Calculated properties

Al1 Ga1 Se5 (I-4) (P = 2 GPa) was studied in r²SCAN, where its volumetric strain equals -6.769 %.
Within GGA-PBEsol, Al1 La1 Pd1 (P-6m2) is found to have a heat of formation of -0.69 eV/atom.
C4 Si1 Ta1 Zr2 (P3m1) was studied in r²SCAN (remark: without LO-TO splitting), where its maximum zone-center phonon frequency (no LO-TO splitting) equals 746 cm-1.
Within LAK, LN (P4mm) is found to have a mean atomic volume of 13.1 Å^3/atom. In the lab, LiNbO3 (R3c) shows a volume of 10.62 Å³/atom (293 K, diffraction).